- YFe3Ni2 (P6/mmm): RPA@PBEsol (remark: doubtful: it includes the strain energy of another functional's geometry) ΔEf -0.11 eV per atom
- Ba1 Cu1 Sc1 Se1 Te2 (Cmc21): HSE06 theoretical VBM–CBM gap 1.01 eV
- Cu1 O4 Rb1 W1 (I-4), (001)-plane biaxial strain: -1.5%: HSE06 theoretical minimum vertical band gap 3.587 eV, E_strained − E_unstrained 1.507 meV per atom, direction-averaged in-plane stress σip (positive for tension) -0.689 GPa
- L10 CoPt (P4/mmm), (001)-plane biaxial strain: +1.5%: MACE-MPA-0 (machine-learned potential) atomic volume 13.7 Å³/atom; vs measured: unstrained CoPt (P4/mmm): volume 13.34 Å³/atom (diffraction)
- O7 Sr1 Ti3 (P21/m), +2% axial strain along [100] at fixed cross-section: r2SCAN average nearest-neighbor distance ⟨dNN⟩ 1.910 angstrom, shortest O–neighbor distance in the first coordination shell 1.771 angstrom, maximum distance from O to its first-shell neighbors 2.423 angstrom
- Ca1 F6 Si1 (R-3), +2% uniaxial deformation along [0001]: HSE06 (remark: doubtful: the pseudopotential, basis or grid may have caused an error) calculated density 2.523 g/cm³; vs measured: unstrained Ca1 F6 Si1 (phase not stated): density 2.66 g/cm³ (291 K)
- Ba2 Co1 Li1 N1 (P4/mmm): PET-OMat-S (machine-learned potential) G_Hill 18.01 GPa, isotropic Young's modulus in the Voigt–Reuss–Hill (VRH) scheme 47.98 GPa, elastic stiffness coefficient c11 83.08 GPa, elastic stiffness coefficient c12 15.47 GPa, elastic stiffness coefficient c13 15.80 GPa, elastic stiffness coefficient c33 200.5 GPa
- Al1 In3 N6 Sc2 (P3m1), under biaxial strain of +3.6% in the (0001) plane, other dimensions fixed: HSE06 average nearest-neighbor distance ⟨dNN⟩ 2.285 angstrom, shortest Al–neighbor distance in the first coordination shell 2.203 angstrom, maximum distance from Al to its first-shell neighbors 2.206 angstrom
- spinel Ni3Se4: LDA average DOS within approximately ±0.4 eV of the Fermi level 0.657 states/eV per atom
- Mg2 Pd1 Ru1 Zn1 (Imm2): r2SCAN calculated density 6.376 g/cm³, average nearest-neighbor distance ⟨dNN⟩ 2.580 angstrom, length of lattice vector a 3.695 angstrom, unit cell dimension b 7.631 angstrom, length of lattice vector c 5.938 angstrom, average of the 15 shortest interatomic distances from the Mg site 3.104 angstrom
- Ga2AlP3 (Cm), at 3 GPa: PBEsol+D3 hole effective mass mh* harmonically averaged over directions 0.318 m_e
- Pt2NiCuAl6 (P3m1): optB88-vdW (remark: doubtful: it includes the strain energy of another functional's geometry) ΔEf -0.72 eV per atom
- Bi5 Hg2 Pb1 (Cm): LDA average DOS within approximately ±0.2 eV of the Fermi level 0.454 states/eV per atom
- Al4 Mn2 Sc1 (I4/mmm): r2SCAN calculated density 4.011 g/cm³, length of lattice vector a 6.498 angstrom, length of lattice vector c 5.152 angstrom, average of the 9 shortest interatomic distances from the Al site 2.680 angstrom
- Cd3Sn2Se3TeS (Cm), on the lattice of Cd3Zn2Se3TeS: r2SCAN hole effective mass mh* harmonically averaged over directions 0.626 m_e
- Co1 Pt5 (C2/m): PET-OMat-S (machine-learned potential) atomic volume 15.0 Å³/atom
- Ga3 Ti1 (Pm-3m): MACE-MPA-0 (machine-learned potential) bulk modulus B 107 GPa
- Cs1 Na2 O4 V1 (I-42m): LDA+U theoretical VBM–CBM gap 3.82 eV
- Mg2 Mo4 Ni1 Rh5 (I4/mmm), (001)-plane biaxial strain: +1%: r2SCAN (remark: doubtful) E_strained − E_unstrained 2.891 meV per atom
- N3 Ti1 V1 Zr1 (P3m1): r2SCAN average DOS within approximately ±0.2 eV of the Fermi level 0.510 states/eV per atom
- Ni1 Ru3 (Imm2): SevenNet-0 (machine-learned potential) atomic volume 13.2 Å³/atom
- PbMgSe2 (Pmc21): SCAN0 threshold energy for strong absorption (10 per micrometer) 3.832 eV, spectral reflectance at 589 nm 17.98 %, 589 nm refractive index 2.472, k (589 nm) 0.000, 193 nm refractive index 1.787, k (193 nm) 1.935
- Cd1 Pt2 Sc1 (P4/mmm): PBEsol ΔEf -0.85 eV per atom
- Cd2Sn2S3Se (R-3m): HSE06 theoretical minimum vertical band gap 0.817 eV
- Se2 Sn1 Te2 Ti1 (P2/m): LDA bulk modulus B 40 GPa
- C18H10Cl2O2S2 (P-1), at 4.5 GPa: r²SCAN+D4 (remark: doubtful: the cell isn't fully relaxed) atomic volume 9.3 Å³/atom; vs measured: C18H10Cl2O2S2 (P-1) at ambient pressure: volume 11.20 Å³/atom (130 K, diffraction)
- Ga1 Y1 (Cmcm), +1% uniaxial deformation along [100]: r2SCAN maximum distance from Ga to its first-shell neighbors 2.599 angstrom, mean strain normal to the load axis -0.272 %
- tetragonal PbTiO3 (P4mm): LDA+U theoretical VBM–CBM gap 2.17 eV
- Cu1 Mn1 O2 (P-1): PBEsol effective mass of electrons 0.94 m_e
- Be2 S4 Te1 Zn3 (R3m): r2SCAN hole effective mass mh* harmonically averaged over directions 0.368 m_e, median photon energy of the optical transitions 6.688 eV
- Ag1 Ga1 O8 S1 Se1 (Cm): B1WC theoretical VBM–CBM gap 3.44 eV
- C2 Hf3 S2 Zr1 (P-3m1): r2SCAN ΔEf -1.56 eV per atom